With r2SCAN+D3, we obtain for BeI2 (I41/acd) a cell volume per atom of 33.3 Å³ per atom. In the lab, it shows a volume of 33.01 Å³/atom (diffraction). Calculations on Pd₂Ga (Pnma) with HSE06+D3 yield a cell volume per atom of 13.9 Å³ per atom. Experimentally, it has a volume of 14.54 Å³/atom (diffraction).